First-principles data

Compound & Symmetry & Case & measured & Functional & Remark & Result \\
\hline
monoclinic InNbO$_{4}$ & - & Lu-for-Nb substitution, 25% Lu doping & - & DD-r2SCANH & - & calculated widest gap near the Fermi level 2.693 eV; calculated gap between filled and empty levels 2.465 eV; net spin moment of the cell 2 μB; largest spin moment on one atom 0.824 μB \\
Fr$_{4}$TlF$_{5}$ & No. 79 & Cl-for-F substitution (5-fold site), substituted fraction x = 1/15 & - & HISS & - & calculated widest gap near the Fermi level 5.966 eV; calculated gap between filled and empty levels 5.966 eV \\
α-cristobalite GeO2 & P41212 & In substituting for Ge, 1 in 8 & undoped GeO2 (rutile, P42/mnm): band gap 4.68 eV (10 K, optical absorption) & HSE06 & doubtful & calculated widest gap near the Fermi level 2.359 eV \\
BaBr$_{2}$ & No. 157 & Sr-for-Ba substitution (site 1 of 2), substituted fraction x = 1/9 & - & GW (G0W0 from r2SCAN) & - & calculated widest gap near the Fermi level 5.843 eV; calculated gap between filled and empty levels 5.843 eV \\
Zn$_{3}$Ta$_{2}$O$_{8}$ & No. 15 & - & band gap 4.5 eV (powder, UV-Vis diffuse reflectance) & HSE06 & - & calculated widest gap near the Fermi level 5.419 eV; calculated gap between filled and empty levels 5.419 eV \\
α-cristobalite SiO$_{2}$ & No. 92 & Nb-for-Si substitution, 25% Nb doping & undoped SiO2 (phase not stated): band gap 9.0 eV (indirect) & HSE06 & doubtful: the cells may differ in a second way, such as a distortion that only some of them made, so their differences needn't come from the stated change & calculated widest gap near the Fermi level 3.102 eV; calculated gap between filled and empty levels 2.414 eV \\
In$_{3}$GaSe$_{4}$ & No. 156 & - & - & r2SCAN+D3(BJ) & - & calculated widest gap near the Fermi level 0.780 eV; calculated gap between filled and empty levels 0.780 eV \\
Ag$_{2}$SbBS$_{4}$ & No. 31 & - & - & HSE06 & - & calculated widest gap near the Fermi level 1.926 eV; calculated gap between filled and empty levels 1.926 eV \\
GaAl$_{4}$P$_{2}$Sb$_{3}$ & No. 8 & - & - & mBJ & - & calculated widest gap near the Fermi level 1.399 eV; calculated gap between filled and empty levels 1.399 eV \\
K$_{3}$CrO$_{8}$ & No. 121 & - & - & HSE06 & - & calculated widest gap near the Fermi level 3.998 eV; calculated gap between filled and empty levels 3.998 eV; largest spin moment on one atom 1.226 μB \\
4H-SiC & P63mc & - & band gap 3.26 eV (4H polytype) & LDA & - & calculated widest gap near the Fermi level 2.172 eV; calculated gap between filled and empty levels 2.172 eV \\
scheelite-type BaWO$_{4}$ & - & Se-for-O substitution, 12.5% Se doping & - & DD-RSH-CAM+SOC & - & calculated widest gap near the Fermi level 5.614 eV; calculated gap between filled and empty levels 5.614 eV \\
Pb$_{5}$ZnS$_{5}$Te & No. 8 & Bi-for-S substitution (site 1 of 5), substituted fraction x = 1/10 & - & PBEsol+U & - & calculated widest gap near the Fermi level 0.340 eV; calculated gap between filled and empty levels 0.000 eV \\
CsNaSb & No. 139 & - & - & HSE06 & doubtful & calculated widest gap near the Fermi level 0.443 eV; calculated gap between filled and empty levels 0.443 eV \\
minium (Pb$_{3}$O$_{4}$) & - & Bi-for-Pb substitution (6-fold site), substituted fraction x = 1/12 & undoped Pb3O4 (P42/mbc): band gap 2.1 eV (powder, optical) & HSE06 & doubtful & calculated widest gap near the Fermi level 0.658 eV \\
UCdO$_{4}$ & No. 166 & Tl-for-Cd substitution, substituted fraction x = 1/4 & - & HSE06 & - & calculated widest gap near the Fermi level 1.661 eV; calculated gap between filled and empty levels 0.782 eV; net spin moment of the cell 1 μB; largest spin moment on one atom 0.243 μB \\